Crystal; Symmetry; Case; Theory; Computed VBM–CBM gap [eV]; measured
Mg5ZnO6; P2/m; -3.6% uniaxial strain along [001], other dimensions held; HSE06@PBE; 5.59; -
InAlSb2; P-4m2; -; GW (G0W0@LDA); 0.97; -
LiAlTaP3; Ama2; -; DFT (PBEsol); 0.00; -
GaAlN2; P3m1; -1% biaxial strain in the (0001) plane; HSE06 hybrid DFT; 4.19; -
Mg4CePtAg2; R-3m; -0.5% uniaxial strain along [11-20]; DFT (PBEsol); 0.00; -
Sr2TiNbO6; P4/mmm; at 9 GPa; optB88-vdW; 0.00; -
BiSbSe2Te; -; sheet; PBE+D3(BJ); 0.89; -
GaInN2; P3m1; -; HSE06 hybrid DFT; 1.27; In0.5Ga0.5N (alloy, wurtzite, P63mc): band gap = 1.75 eV (film, 295 K, optical absorption)
WMoN2; Pmm2; -; DFT (PBE); 0.00; -
hafnium titanate (HfTiO4); I4_1md; +1.5% biaxial strain in the (001) plane; GW (G0W0@PBE); 3.89; HfTiO4 (orthorhombic, Pbcn): optical gap = 3.42 eV (film, annealed, indirect allowed transition, XPS Hf:Ti 0.38:0.62, optical absorption)
Rb2TeBrF6; Fm-3m; on the lattice of Cs2TeBrF6; DFT (PBEsol); 0.00; -
mercuric phosphide (Hg3P2); Pn-3m; -; HSE06 hybrid DFT; 0.00; -